{"formula": "O6Pd3Zn", "sg": "Cmmm", "case": "-0.5% uniaxial strain along [010]", "xc": "HSE06", "distance from oxygen to the furthest atom in its first coordination sphere [Å]": 2.160, "average transverse strain [%]": 0.159}
{"formula": "RhTi2V3", "sg": "R-3m", "xc": "WC", "N(E) within ~0.2 eV of EF [states/eV per atom]": 0.665}
{"formula": "lithium metaarsenite (LiAsO2)", "sg": "P21/m", "xc": "TM", "remark": "doubtful: it includes the strain energy of another functional's geometry", "E_form [eV atom⁻¹]": -1.55}
{"formula": "Ca2SiZn", "sg": "Fm-3m", "xc": "PET-OMat-S (machine-learned potential)", "E_form [eV atom⁻¹]": -0.34}
{"formula": "CdO2S2Sr2Zn", "sg": "P3m1", "xc": "rVV10", "computed minimum direct band gap [eV]": 1.836}
{"formula": "Hg2S3TeZn2", "sg": "R3m", "case": "-1% biaxial strain in the (11-20) plane", "xc": "PET-MAD-S 1.6 (machine-learned potential)", "average volume per atom [Å³ per atom]": 24.5}
{"formula": "chromium nitride (CrN)", "sg": "I4/mmm", "case": "-1% biaxial strain in the (110) plane", "xc": "r²SCAN", "lattice parameter along the a axis [Å]": 2.937, "length of lattice vector c [Å]": 4.102, "volumetric mass density [g cm⁻³]": 6.196, "mean nearest-neighbour distance [Å]": 2.051, "shortest N–neighbor distance in the first coordination shell [Å]": 2.051, "distance from nitrogen to the furthest atom in its first coordination sphere [Å]": 2.090, "lab value": "unstrained CrN (cubic, Fm-3m): density = 6.14 g/cm³ (theoretical density)"}
{"formula": "BaKO6Ta2", "sg": "Fm-3m", "xc": "HSE06", "N(E) within ~0.2 eV of EF [states/eV per atom]": 0.138}
{"formula": "AuCoRu2", "sg": "P4/mmm", "xc": "GGA-PBEsol", "remark": "doubtful", "magneto-crystalline anisotropy energy per atom (positive values indicate an easy axis) [meV atom⁻¹]": -0.027}
{"formula": "TiW2CrCo8", "sg": "P3m1", "xc": "MACE-MPA-0 (machine-learned potential)", "c44 [GPa]": 73.93, "Poisson's ratio from the Hill-averaged bulk and shear moduli": 0.311, "longitudinal sound velocity vl (polycrystalline) [km s⁻¹]": 5.367, "S-wave velocity of the polycrystalline material [km s⁻¹]": 2.812, "Debye temperature from elastic constants [K]": 408.5}
{"formula": "Co4MoNi2W", "sg": "Cmmm", "xc": "r²SCAN", "average volume per atom [Å³ per atom]": 11.4}
{"formula": "Ti4W5", "sg": "I4/mmm", "case": "+3.6% uniaxial strain along [100], other dimensions held", "xc": "GGA-PBEsol", "N(E) within ~0.2 eV of EF [states/eV per atom]": 1.241, "E_strain [meV atom⁻¹]": 17.27, "stress along the uniaxial loading direction (positive for tension) [GPa]": 9.467}
{"formula": "N5Nb4Ti", "sg": "C2/m", "case": "at 6 GPa", "xc": "GGA-PBEsol", "average volume per atom [Å³ per atom]": 10.1}
{"formula": "BaO6TeW", "sg": "P3", "xc": "GGA-PBEsol", "E_form [eV atom⁻¹]": -2.13}
{"formula": "CrF6Hf", "sg": "I4/mmm", "case": "spins alternating (110) planes", "xc": "HSEsol", "remark": "doubtful: it includes the strain energy of another functional's geometry", "E − E(FM start) [meV per Cr atom]": -4.42}
{"formula": "PuRh3", "sg": "Pm-3m", "case": "+1% biaxial strain in the (110) plane", "xc": "rVV10", "average volume per atom [Å³ per atom]": 16.6, "lab value": "unstrained PuRh3 (Pm-3m): volume = 16.51 Å³/atom (diffraction)"}
{"formula": "NbNiSi", "sg": "Pnma", "xc": "r²SCAN", "average volume per atom [Å³ per atom]": 13.4}
{"formula": "Ti2FeCu", "sg": "P4/mmm", "xc": "AM05", "E_form [eV atom⁻¹]": -0.24}
{"formula": "CdMgSe3Zn", "sg": "P63mc", "case": "at 6 GPa", "xc": "GGA-PBEsol", "photon energy at which the absorption coefficient reaches 10 μm⁻¹ [eV]": 2.977, "reflectance (589 nm) [%]": 22.85, "index of refraction n for 589 nm light": 2.822, "absorption index k at 589 nm": 0.152, "index of refraction n for 193 nm light": 2.485, "absorption index k at 193 nm": 2.201}
{"formula": "In2Ga2S3Te", "sg": "Pm", "xc": "PET-OMat-S (machine-learned potential)", "remark": "doubtful: it relaxed to a cell whose proportions differ from the given one's by over 8%", "E_form [eV atom⁻¹]": -0.44}
{"formula": "Fe3Sn2", "sg": "R-3m", "case": "-1.5% biaxial strain in the (0001) plane", "xc": "r²SCAN", "net magnetization [μB per atom]": 1.35, "lab value": "unstrained Fe3Sn2 (R-3m): net moment = 1.18 μB/atom (roughly, at 5 K)"}
{"formula": "Ba2IrNiZn6", "sg": "R-3m", "case": "-1% uniaxial strain along [1-100]", "xc": "r²SCAN", "average transverse strain [%]": 0.382}
{"formula": "F4MnZn", "sg": "Pnc2", "xc": "GGA-PBEsol", "remark": "not the ground state; without LO-TO splitting", "highest phonon wavenumber at q = 0 (without LO–TO splitting) [cm-1]": 474}
{"formula": "C7H6ClNO2", "sg": "P-1", "case": "at 4.5 GPa", "xc": "r²SCAN+D3(BJ)", "CBM effective mass [mₑ]": 4.06}